Calculated properties

Q: What does GGA-PBEsol give for orthorhombic V6WMo intermetallic (Amm2, #38)?
A: The resistivity ρ at 300 K is 20 μΩ·cm.

Q: What does r2SCAN+SOC give for Ca2Co3Au (R-3m)?
A: The net spin moment is 0.7 μ_B/atom.

Q: What does HSE give for orthorhombic LiPr2O3H (Immm, #71)?
A: The net spin moment is 0.6 μ_B/atom.

Q: What does DFT-LDA give for Ta2Se5 (C2/c)?
A: The calculated band gap is 0.0 eV.

Q: What does MS0 give for AlB2P2Sb (P3m1)?
A: The direction-averaged hole mass mh (harmonic mean) is 0.306 m_0.

Task: estimate the r²SCAN result for monoclinic cesium potassium rubidium fluoride (CsK3RbF5) (Cm, #8).
Answer: average electronic part of the relative permittivity 2.050 and static refractive index n(0) averaged over directions 1.432

Q: What does r²SCAN give for CdBiS2I (C2/m)?
A: The volume per atom is 28 A^3/atom.

Task: estimate the HSE result for tetragonal Na2HgSiTe4 (I-42m, #121).
Answer: calculated smallest direct gap 1.417 eV

Task: estimate the r²SCAN result for orthorhombic Sn2CN4 (Aea2, #41) (uniaxial [001] strain of +1.2%).
Answer: ε(0) 11

Q: What does rSCAN give for Pb2SnCdSe4 (Pm)?
A: The calculated smallest direct gap is 1.665 eV.

Task: estimate the PET-MAD-S 1.6 (machine-learned potential) result for cubic cesium lithium iridium chloride (Cs2LiIrCl6) (Fm-3m, #225).
Answer: formation energy -1.7 eV per atom

Task: estimate the GGA-PBEsol result for tetragonal HfTaAu intermetallic (P4/nmm, #129).
Answer: DOS within ~0.2 eV of EF 0.774 states/eV per atom, VRH shear modulus G 68.61 GPa, E_VRH 181.6 GPa, c11 225.3 GPa, c12 135.5 GPa and c13 140.9 GPa

Q: What does DFT-LDA give for tetragonal MnGaSn intermetallic (I4mm, #107) ((001) in-plane biaxial strain of +0.5%)?
A: The net spin moment is 0.0 μ_B/atom.

Q: What does r²SCAN give for tetragonal Sn4Pb intermetallic (I4/m, #87)?
A: The frequency of the lowest Γ-point optical mode (negative values denote imaginary frequencies) is 41.44 cm^-1.

Q: What does GGA-PBEsol give for half-Heusler ZrIrSb (with the lattice vectors of ZrIrBi)?
A: The calculated smallest direct gap is 1.336 eV.
Measurements on unstrained ZrIrSb (F-43m) find a smallest direct gap of 1.9 eV (powder, diffuse reflectance).

Q: What does HSE give for NaY2AgSe4 (P2/m)?
A: The calculated smallest direct gap is 2.861 eV.